Simulation summary

Crystal  Symmetry  System  Theory  Remark  Result  experimental value
GdO3Y  P3m1, #156  -  PBE  -  ΔE_f -3.49 eV/atom  -
Ti3Nb2Ru5  P2/m  +0.8% uniaxial strain along [100]  AM05  -  computed bandgap energy 0.00 eV  -
ordered Ti0.5Hf0.5Ge  Cmmm, #65  at 5 GPa  PET-OMAD-S (machine-learned potential)  -  volume 16.3 Å³/atom  -
CNb4P3  Pmmm, #47  -  PBEsol  -  calculated density 6.707 g cm⁻³; mean nearest-neighbour (NN) spacing 2.363 Å; lattice constant a 3.392 Å; lattice parameter b 4.898 Å; c-axis lattice parameter 7.101 Å; mean distance between the phosphorus site and the 6 closest atoms 2.517 Å  -
Ca2NF  P-3m1  -  r²SCAN  -  computed smallest direct gap 1.940 eV  -
AgCuN  P63/mmc, #194  started as P63/mmc  PBEsol  -  ΔE_f 0.75 eV/atom  -
CaO3Ti  Pnma, #62  on the lattice of CaMnO3  mBJ  -  computed bandgap energy 3.53 eV  unstrained CaO3Ti (Pnma): band gap = 3.49 eV
CdGeIn2O6  P-6m2, #187  -  PBE  -  average DOS within approximately ±0.2 eV of the Fermi level 0.087 states/eV per atom  -
BaCd2P2  P-3m1, #164  -2.4% biaxial strain in the (0001) plane  HSE06@PBE  -  computed smallest direct gap 1.393 eV  unstrained BaCd2P2 (P-3m1): band gap = 1.46 eV (powder, photoluminescence)
AlAuSe2  R3m, #160  -  PBE  -  ΔE_f -0.30 eV/atom  -
Al2Ni  Fm-3m, #225  -  PBEsol  -  average DOS within approximately ±0.2 eV of the Fermi level 0.432 states/eV per atom; avg. Fermi velocity v_F 8.932 10⁵ m/s; Voigt–Reuss–Hill shear modulus 55.12 GPa; modulus of elasticity (Hill average) 143.6 GPa; elastic stiffness c11 198.0 GPa; elastic stiffness c12 82.43 GPa  -
Al3AsP2  I-4m2, #119  -  PBE+D4  -  transverse wave speed c_T in a polycrystalline solid 4.019 km s⁻¹; θ_D from the mean sound velocity 481.5 K  -
alpha-cristobalite O2Si  P41212, #92  -  r²SCAN  without LO-TO splitting  highest phonon wavenumber at q = 0 (without LO–TO splitting) 1199 1/cm  highest zone-centre phonon = 1196 cm⁻¹ (powder, infrared spectroscopy)
ReSe4V  P-6m2, #187  at 3 GPa  rev-vdW-DF2  -  lattice constant a 3.265 Å; c-axis lattice parameter 12.05 Å; calculated density 8.253 g cm⁻³; mean nearest-neighbour (NN) spacing 2.494 Å; shortest V–X distance (X in the first shell) 2.460 Å; d_max from V to its first coordination shell 2.460 Å  -
Cd3F8Sr  Pm-3m, #221  at 4 GPa  HSE06@PBE  -  computed bandgap energy 5.71 eV  -
AlCOW  P3m1, #156  -  WC  doubtful: it includes the strain energy of another functional's geometry  ΔE_f -0.69 eV/atom  -
N3Ti2Zr  C2/m, #12  +2.4% biaxial strain in the (010) plane  CHGNet 0.3.0 (machine-learned potential)  -  strain energy 10.07 meV/atom; average in-plane normal stress (+ tensile, − compressive) 6.332 GPa  -
HfO6SiZn2  P21/c, #14  -  LAK  -  CBM effective mass 0.37 mₑ  -
CuGeSeTe  P4/mmm  -  r²SCAN  -  average DOS within approximately ±0.2 eV of the Fermi level 0.433 states/eV per atom; avg. Fermi velocity v_F 6.302 10⁵ m/s  -
La2MoN2O2  P-6m2  at 2.5 GPa  PBE  -  average DOS within approximately ±0.2 eV of the Fermi level 0.228 states/eV per atom; maximum site-projected spin moment 0.589 μB  -
As2Pd2Sr  I4/mmm, #139  at 4 GPa  r²SCAN  without LO-TO splitting  highest phonon wavenumber at q = 0 (without LO–TO splitting) 229 1/cm  -
YSc4In3N8  Pm  +2% biaxial strain in the (001) plane, other dimensions held  HSE06  -  computed smallest direct gap 2.257 eV  -
ordered Sn0.25Ge0.5Si0.25O2  P2/m, #10  -0.5% biaxial strain in the (001) plane  PBEsol  without LO-TO splitting  highest phonon wavenumber at q = 0 (without LO–TO splitting) 848 1/cm  -
WMo2  Fmmm  +1.5% biaxial strain in the (001) plane, other dimensions held  PBE  -  average DOS within approximately ±0.2 eV of the Fermi level 0.563 states/eV per atom; avg. Fermi velocity v_F 7.255 10⁵ m/s; strain energy 12.81 meV/atom; average in-plane normal stress (+ tensile, − compressive) 8.724 GPa  -